{"compound": "MgZn3O4", "space_group": "P3m1", "system": "(11-20) surface, 8.1 Å film", "method": "vdW-DF", "calculated E_g (direct) [eV]": 2.053, "observed": "Mg0.25Zn0.75O (alloy, wurtzite, P63mc): band gap 3.8 eV (film, 300 K, optical absorption)"}